Experiment gives SnSe2 (P-3m1) a volume of 25.74 Å³/atom (diffraction).
Task: estimate the HSE06+D3 result for 4H-tin(IV) selenide.
Answer: mean atomic volume 24.6 Å³ per atom

Task: estimate the r2SCAN+rVV10 result for Tl₃SbTe₃ (#160).
Answer: mean atomic volume 35.4 Å³ per atom

Task: estimate the r2SCAN+rVV10 result for CaBeB (P-6m2).
Answer: mean atomic volume 14.8 Å³ per atom

Task: estimate the r²SCAN result for Rb2TlSn3F9 (Amm2).
Answer: mean atomic volume 21.9 Å³ per atom

When InPO4 (Cmcm) is measured, the volume is 11.75 Å³/atom (diffraction).
Task: estimate the optB86b-vdW result for CrVO4-type InPO4 (Cmcm).
Answer: mean atomic volume 12.2 Å³ per atom

Q: What does r²SCAN give for LiCa2IO6 (P21/c) (no spin)?
A: The mean atomic volume is 11.7 Å³ per atom.

Task: estimate the r²SCAN result for BaAg2CuTe3 (P4/nmm).
Answer: mean atomic volume 27.6 Å³ per atom

Q: What does r²SCAN give for Ag₂CuPSe₄ (#31)?
A: The mean atomic volume is 22.9 Å³ per atom.

Task: estimate the r2SCAN+rVV10 result for Cd5Te4Cl2 (P42/nmc).
Answer: mean atomic volume 31.7 Å³ per atom

In experiments on SbF3 (Ama2), the volume is 16.76 Å³/atom (diffraction).
Task: estimate the r2SCAN+rVV10 result for antimony(III) fluoride (#148).
Answer: mean atomic volume 16.3 Å³ per atom

When Cs2O (R-3m) is measured, the volume is 33.10 Å³/atom (diffraction).
Q: What does r2SCAN+rVV10 give for cesium monoxide (#164)?
A: The mean atomic volume is 32.4 Å³ per atom.

Q: What does r2SCAN+rVV10 give for CaTl₃O (#123)?
A: The mean atomic volume is 23.0 Å³ per atom.